According to PET-OMAD-S+D3(BJ) (machine-learned potential), C$_6$H$_{10}$S$_2$ (P2$_1$/c) has a volume of 10 Å³ per atom.
According to r²SCAN, Ir$_6$TaW (P$\bar{6}$m2) (+2% biaxial strain in the (0001) plane) has a strain normal to the (0001) plane of -1.156 %.
According to GGA-PBEsol, FeIr$_3$ (Pm$\bar{3}$m) (+2.25% biaxial strain in the (111) plane, other dimensions held) has a density of states within about 0.4 eV of the Fermi level of 1.138 states/eV per atom, a largest spin moment on one atom of 2.540 μB, an energy relative to the unstrained cell of 30.11 meV/atom and a mean in-plane stress, positive in tension of 15.16 GPa.
According to rVV10, SeSn (P2$_1$/m) (-2% uniaxial strain along [100]) has a volume of 28 Å³ per atom. As measured, unstrained SeSn (Fm-3m) has a volume of 27.27 Å³/atom (diffraction).
According to HSE06+D3(BJ), Hf$_2$NbS$_8$Zr (P3m1) (at 4 GPa) has a calculated band gap of 0.0 eV.
At the rSCAN level, Ag$_2$BeGeSTe$_3$ (P1) shows a calculated band gap of 0.8 eV.
At the r2SCAN+rVV10 level, PbSe (P6$_3$mc) shows a volume of 32 Å³ per atom. In experiments on PbSe (Fm-3m), the volume is 28.67 Å³/atom (298 K, diffraction).
At the GGA-PBEsol level, BiSTe (C2/m) (+1% biaxial strain in the (001) plane) shows a lattice constant a of 14.98 Å, a lattice constant b of 4.309 Å, a lattice constant c of 5.650 Å, a density of 6.743 g/cm³, a mean distance to the nearest neighbour of 2.735 Å and a shortest distance from S to its first shell of neighbours of 2.655 Å.
At the GGA-PBEsol level, BaCu$_2$F$_2$Se$_2$Yb (P4mm) shows a density of 7.622 g/cm³, a mean distance to the nearest neighbour of 2.412 Å, a lattice constant a of 3.976 Å and a lattice constant c of 8.731 Å.
According to GGA-PBEsol, Cr$_7$Ir (P4/mmm) (remark: doubtful) has a density of states within about 0.2 eV of the Fermi level of 0.967 states/eV per atom, a spin polarisation near the Fermi level of 27.15 %, a shear modulus (Hill average) of 122.9 GPa, a Young's modulus (Hill average) of 315.6 GPa, an elastic constant C11 of 408.4 GPa and an elastic constant C12 of 179.8 GPa.
At the HSE level, CoIn (Pm$\bar{3}$m) (remark: doubtful) shows a volume of 17 Å³ per atom.
According to rVV10, C5H10N2O6 (P21) (at 4 GPa) has a volume of 8 Å³ per atom. In the lab, C5H10N2O6 (P21) at ambient pressure shows a volume of 9.01 Å³/atom (80 K, diffraction).
At the r²SCAN level, AsBaHfO$_8$P (Cm) (+1.6% biaxial strain in the (100) plane) shows an energy relative to the unstrained cell of 3.458 meV/atom and a mean in-plane stress, positive in tension of 2.491 GPa.
At the WC level, Ag$_2$AlCa$_3$ (P4/mmm) shows a density of states within about 0.2 eV of the Fermi level of 0.664 states/eV per atom.
According to r²SCAN, Hf3Ni2Si3Ge (Cm) has a density of states within about 0.2 eV of the Fermi level of 0.317 states/eV per atom.
According to r2SCAN+rVV10, Bi$_2$Ge$_2$S$_2$Te$_3$ (R3m) (+1.6% biaxial strain in the (0001) plane, other dimensions held) has a mean distance to the nearest neighbour of 2.847 Å, a shortest distance from S to its first shell of neighbours of 2.593 Å and a longest distance from S to its first shell of neighbours of 2.740 Å.